Simulation summary

Within r2SCAN meta-GGA, orthorhombic Nb3V (space group Cmcm) is found to have a lattice constant a of 8.835 angstrom, a lattice constant b of 9.397 angstrom, a cell length c of 3.249 angstrom, a crystal density of 8.117 g/cc and a ⟨dNN⟩ of 2.717 angstrom.

Within r2SCAN meta-GGA, orthorhombic TaNb2VN4 (space group Pmm2) (9 GPa) is found to have a lattice constant a of 2.883 angstrom, a lattice constant b of 5.615 angstrom, a cell length c of 4.974 angstrom, a crystal density of 9.770 g/cc, a ⟨dNN⟩ of 2.152 angstrom and a minimum first-shell coordination distance d_min of Ta of 2.145 angstrom.

Within r2SCAN meta-GGA, tetragonal Ti3Fe4Ga (space group P4/mmm) (+3% biaxial strain parallel to (001)) is found to have a lattice constant a of 3.018 angstrom, a cell length c of 11.37 angstrom, a crystal density of 7.002 g/cc, a ⟨dNN⟩ of 2.553 angstrom, a minimum first-shell coordination distance d_min of Ga of 2.540 angstrom and a longest Ga bond length in the first coordination shell of 3.018 angstrom.

orthorhombic NiCuAl (space group Imma) (1.5 GPa) was studied in r2SCAN meta-GGA, where its lattice constant a equals 4.580 angstrom, its lattice constant b equals 4.815 angstrom, its cell length c equals 6.616 angstrom, its crystal density equals 6.794 g/cc, its ⟨dNN⟩ equals 2.453 angstrom and its minimum first-shell coordination distance d_min of Ni equals 2.344 angstrom.

monoclinic Cs3RbSn4Bi4 (space group Cm) (-4.5% [001] uniaxial strain) was studied in r2SCAN meta-GGA, where its lattice constant a equals 29.54 angstrom, its lattice constant b equals 4.707 angstrom, its cell length c equals 7.603 angstrom, its crystal density equals 5.832 g/cc, its ⟨dNN⟩ equals 3.259 angstrom and its minimum first-shell coordination distance d_min of Rb equals 3.803 angstrom.

Within r2SCAN meta-GGA, FeCo2Se4 (space group C2/m) is found to have a lattice constant a of 12.51 angstrom, a lattice constant b of 3.553 angstrom, a cell length c of 6.173 angstrom, a crystal density of 6.743 g/cc, a ⟨dNN⟩ of 2.392 angstrom and a cell angle beta (conventional cell) of 118.5 °.

tetragonal CrNi6Sb (space group P4/mmm) (+0.8% [110] uniaxial strain) was studied in DFT (PBEsol), where its lattice constant a equals 3.614 angstrom, its cell length c equals 7.112 angstrom, its crystal density equals 9.404 g/cc, its ⟨dNN⟩ equals 2.480 angstrom, its minimum first-shell coordination distance d_min of Sb equals 2.544 angstrom and its longest Sb bond length in the first coordination shell equals 2.613 angstrom.

Within r2SCAN meta-GGA, Sr2Cu3O5 (space group Cmmm) is found to have a lattice constant a of 3.915 angstrom, a lattice constant b of 19.33 angstrom, a cell length c of 3.473 angstrom, a crystal density of 5.634 g/cc, a ⟨dNN⟩ of 2.047 angstrom and a minimum first-shell coordination distance d_min of Cu of 1.887 angstrom. Experiment gives Sr2Cu3O5 (Cmmm) a = 3.929 Å (290 K, powder X-ray diffraction, on the paper's own axes).

hexagonal SrAg3Al2 (space group P6/mmm) was studied in r2SCAN meta-GGA, where its lattice constant a equals 5.792 angstrom, its cell length c equals 4.266 angstrom, its crystal density equals 6.233 g/cc, its ⟨dNN⟩ equals 2.816 angstrom, its minimum first-shell coordination distance d_min of Ag equals 2.710 angstrom and its longest Ag bond length in the first coordination shell equals 2.896 angstrom.

Within HSE06+D3, cubic SiH4 (monosilane) (space group I-43m) (remark: doubtful: two programs disagree under rVV10) is found to have a lattice constant a of 5.199 angstrom.

tetragonal Ca5Bi2O2 (space group P4/mmm) (+2.4% biaxial strain parallel to (001)) was studied in HSE06 hybrid DFT, where its lattice constant a equals 4.905 angstrom, its cell length c equals 9.418 angstrom, its crystal density equals 4.767 g/cc, its ⟨dNN⟩ equals 2.595 angstrom, its minimum first-shell coordination distance d_min of Ca equals 2.249 angstrom and its longest Ca bond length in the first coordination shell equals 2.479 angstrom.

W2Ru5Ni (space group Amm2) (+2% biaxial strain in the (001) plane) was studied in r2SCAN meta-GGA, where its lattice constant a equals 4.385 angstrom, its lattice constant b equals 5.551 angstrom, its cell length c equals 9.215 angstrom, its crystal density equals 13.79 g/cc, its ⟨dNN⟩ equals 2.659 angstrom and its minimum first-shell coordination distance d_min of Ni equals 2.669 angstrom.

Within r2SCAN meta-GGA, monoclinic Al2B6P2Sb5As (space group Cm) is found to have a lattice constant a of 12.20 angstrom, a lattice constant b of 7.316 angstrom, a cell length c of 8.961 angstrom, a crystal density of 4.896 g/cc, a ⟨dNN⟩ of 2.165 angstrom and a cell angle beta (conventional cell) of 132.9 °.

trigonal Hf2Sn3S2Se8 (space group P3m1) (+3% biaxial strain parallel to (0001)) was studied in HSE06+D3, where its lattice constant a equals 3.866 angstrom, its cell length c equals 30.89 angstrom, its crystal density equals 5.851 g/cc, its ⟨dNN⟩ equals 2.677 angstrom, its minimum first-shell coordination distance d_min of Sn equals 2.624 angstrom and its longest Sn bond length in the first coordination shell equals 2.714 angstrom.

monoclinic Ta2Nb9 (space group C2/m) (+3% [001] uniaxial strain) was studied in r2SCAN meta-GGA, where its lattice constant a equals 13.68 angstrom, its lattice constant b equals 4.584 angstrom, its cell length c equals 7.394 angstrom, its crystal density equals 10.00 g/cc, its ⟨dNN⟩ equals 2.816 angstrom and its minimum first-shell coordination distance d_min of Nb equals 2.813 angstrom.

orthorhombic LaPS (space group Pnma) was studied in HSE06 hybrid DFT, where its lattice constant a equals 5.699 angstrom, its lattice constant b equals 5.589 angstrom, its cell length c equals 17.27 angstrom, its crystal density equals 4.875 g/cc, its ⟨dNN⟩ equals 2.659 angstrom and its minimum first-shell coordination distance d_min of S equals 2.878 angstrom.

NaAlSi (space group P4/nmm) (+2% biaxial strain in the (001) plane) was studied in DFT (PBEsol), where its lattice constant a equals 4.186 angstrom, its cell length c equals 7.208 angstrom, its crystal density equals 2.053 g/cc, its ⟨dNN⟩ equals 2.748 angstrom, its minimum first-shell coordination distance d_min of Na equals 3.091 angstrom and its longest Na bond length in the first coordination shell equals 3.561 angstrom. In the lab, unstrained NaAlSi (tetragonal anti-PbFCl type, P4/nmm) shows a = 4.125, c = 7.368 Å (single crystal, single-crystal X-ray diffraction).

orthorhombic La2Cu2O5 (space group Pbam) (-0.8% biaxial strain parallel to (100)) was studied in r2SCAN meta-GGA, where its lattice constant a equals 5.490 angstrom, its lattice constant b equals 10.42 angstrom, its cell length c equals 3.863 angstrom, its crystal density equals 7.287 g/cc, its ⟨dNN⟩ equals 2.035 angstrom and its minimum first-shell coordination distance d_min of Cu equals 1.903 angstrom. Experimentally, La2Cu2O5 (Pbam) has a = 5.546, b = 10.472, c = 3.88 Å (296 K, diffraction, on the paper's own axes).

monoclinic CoRu5Sn6 (space group C2/m) (-1.2% biaxial strain parallel to (001)) was studied in DFT (PBEsol), where its lattice constant a equals 10.74 angstrom, its lattice constant b equals 8.527 angstrom, its cell length c equals 5.520 angstrom, its crystal density equals 9.422 g/cc, its ⟨dNN⟩ equals 2.635 angstrom and its minimum first-shell coordination distance d_min of Ru equals 2.580 angstrom.

tetragonal FeBiO4 (space group I41/a) (1.5 GPa) was studied in r2SCAN meta-GGA, where its lattice constant a equals 5.085 angstrom, its cell length c equals 11.20 angstrom, its crystal density equals 7.540 g/cc, its ⟨dNN⟩ equals 1.837 angstrom, its minimum first-shell coordination distance d_min of Fe equals 1.753 angstrom and its longest Fe bond length in the first coordination shell equals 1.753 angstrom.

Within DFT (PBEsol), tetragonal WFeNi6 (space group P4/mmm) (7.5 GPa) is found to have a lattice constant a of 3.517 angstrom, a cell length c of 6.982 angstrom, a crystal density of 11.38 g/cc, a ⟨dNN⟩ of 2.465 angstrom, a minimum first-shell coordination distance d_min of Ni of 2.458 angstrom and a longest Ni bond length in the first coordination shell of 2.498 angstrom.

Within HSE06 hybrid DFT, rhombohedral ScInS2 (space group R3m) (2 GPa) is found to have a lattice constant a of 3.683 angstrom, a cell length c of 22.39 angstrom, a crystal density of 4.241 g/cc, a ⟨dNN⟩ of 2.701 angstrom, a minimum first-shell coordination distance d_min of In of 3.093 angstrom and a longest In bond length in the first coordination shell of 3.151 angstrom.

rhombohedral Ru2CoNi2Al3 (space group R3m) (+1% [1-100] uniaxial strain) was studied in DFT (PBEsol), where its lattice constant a equals 4.120 angstrom, its cell length c equals 20.11 angstrom, its crystal density equals 7.799 g/cc, its ⟨dNN⟩ equals 2.489 angstrom, its minimum first-shell coordination distance d_min of Ru equals 2.458 angstrom and its longest Ru bond length in the first coordination shell equals 2.923 angstrom.

tetragonal LuCoGa5 (space group P4/mmm) (-1.6% [110] uniaxial strain) was studied in r2SCAN meta-GGA, where its lattice constant a equals 4.125 angstrom, its cell length c equals 6.694 angstrom, its crystal density equals 8.496 g/cc, its ⟨dNN⟩ equals 2.557 angstrom, its minimum first-shell coordination distance d_min of Ga equals 2.426 angstrom and its longest Ga bond length in the first coordination shell equals 2.948 angstrom. In the lab, unstrained LuCoGa5 (HoCoGa5 type, P4/mmm) shows a = 4.146, c = 6.708 Å.